{"formula": "YCuSTe", "sg": "R-3m, rhombohedral", "xc": "PET-OMAD-S (machine-learned potential)", "remark": "without LO-TO splitting", "highest zone-center phonon [cm-1]": 297}
{"formula": "FeCd₂", "sg": "Cmcm, orthorhombic", "case": "lattice fixed to that of FeZn₂", "xc": "DFT-PBEsol", "remark": "without LO-TO splitting", "highest zone-center phonon [cm-1]": 346}
{"formula": "NaYO2", "sg": "I41/amd", "xc": "DFT-PBEsol", "remark": "without LO-TO splitting", "highest zone-center phonon [cm-1]": 417}
{"formula": "Ti₂VPt", "sg": "P4/mmm, tetragonal", "xc": "DFT-PBEsol", "remark": "without LO-TO splitting", "highest zone-center phonon [cm-1]": 306}
{"formula": "BeZnTe2", "sg": "Pmn21", "xc": "vdW-DF2", "remark": "without LO-TO splitting", "highest zone-center phonon [cm-1]": 428}
{"formula": "RhPdCuAl", "sg": "F-43m", "xc": "DFT-r2SCAN", "remark": "without LO-TO splitting", "highest zone-center phonon [cm-1]": 286}
{"formula": "NiAs-type scandium monotelluride", "case": "uniaxial strain ε = +3% along [11-20]", "xc": "DFT-PBEsol", "remark": "without LO-TO splitting", "highest zone-center phonon [cm-1]": 225}
{"formula": "Y₂ScAlO₆", "sg": "R-3, rhombohedral", "xc": "DFT-PBEsol", "remark": "without LO-TO splitting", "highest zone-center phonon [cm-1]": 713}
{"formula": "Cs₂GeCl₅Br", "sg": "I4mm, tetragonal", "xc": "DFT-r2SCAN", "remark": "without LO-TO splitting", "highest zone-center phonon [cm-1]": 297}
{"formula": "TiCoAg", "sg": "I4mm, tetragonal", "xc": "PET-OMat-S (machine-learned potential)", "remark": "without LO-TO splitting", "highest zone-center phonon [cm-1]": 246}
{"formula": "SnO", "sg": "Pmn21", "case": "+2.25% shear strain between [100] and [010]", "xc": "DFT (LDA)", "remark": "without LO-TO splitting", "highest zone-center phonon [cm-1]": 479}
{"formula": "AgInC4N4", "sg": "P-43m", "case": "at 3 GPa", "xc": "DFT (LDA)", "remark": "without LO-TO splitting", "highest zone-center phonon [cm-1]": 2301}
{"formula": "VTaGe₄", "sg": "C2/m, monoclinic", "case": "at p = 5 GPa", "xc": "PET-MAD-S 1.6 (machine-learned potential)", "remark": "without LO-TO splitting", "highest zone-center phonon [cm-1]": 283}
{"formula": "cubic trihafnium tetranitride", "sg": "I-43d, cubic", "case": "uniaxial strain ε = -3% along [110]", "xc": "HISS", "remark": "without LO-TO splitting", "highest zone-center phonon [cm-1]": 747}
{"formula": "AgCd₂AlTe₄", "sg": "I-42m, tetragonal", "case": "at p = 6 GPa", "xc": "DFT-PBEsol", "remark": "without LO-TO splitting", "highest zone-center phonon [cm-1]": 342}
{"formula": "MgZr₃O", "sg": "Pm-3m, cubic", "xc": "DFT (LDA)", "remark": "without LO-TO splitting", "highest zone-center phonon [cm-1]": 504}
{"formula": "Pb₃Sn₂SeTe₄", "sg": "R-3m, rhombohedral", "case": "under biaxial strain of +1.6% in the (11-20) plane, other dimensions fixed", "xc": "PET-OMat-S (machine-learned potential)", "remark": "without LO-TO splitting", "highest zone-center phonon [cm-1]": 132}
{"formula": "In₄NP₂As", "sg": "Pm, monoclinic", "xc": "GFN1-xTB (tight binding)", "remark": "without LO-TO splitting", "highest zone-center phonon [cm-1]": 399}
{"formula": "ScZrN", "sg": "P-6m2, hexagonal", "case": "(11-20) in-plane biaxial strain of -1.5%", "xc": "PET-MAD-S 1.6 (machine-learned potential)", "remark": "without LO-TO splitting", "highest zone-center phonon [cm-1]": 560}
{"formula": "CaHgC₄N₄S₄", "sg": "I-4, tetragonal", "xc": "DFT-PBEsol", "remark": "without LO-TO splitting", "highest zone-center phonon [cm-1]": 2122}
{"formula": "BaHBrCl", "sg": "Pm, monoclinic", "xc": "DFT-PBEsol", "remark": "without LO-TO splitting", "highest zone-center phonon [cm-1]": 4128}
{"formula": "Cd₃Hg₂S₄Te", "sg": "Imm2, orthorhombic", "case": "(100) in-plane biaxial strain of +3%", "xc": "DFT (LDA)", "remark": "without LO-TO splitting", "highest zone-center phonon [cm-1]": 269}
{"formula": "As2O3", "sg": "Pnma", "xc": "rVV10", "remark": "without LO-TO splitting", "highest zone-center phonon [cm-1]": 650, "expt.": "As2O3 (P21/c): highest zone-centre phonon 814 cm⁻¹ (Raman)"}
{"formula": "SrSnS₃", "sg": "C2/m, monoclinic", "xc": "vdW-DF-cx", "remark": "without LO-TO splitting", "highest zone-center phonon [cm-1]": 344}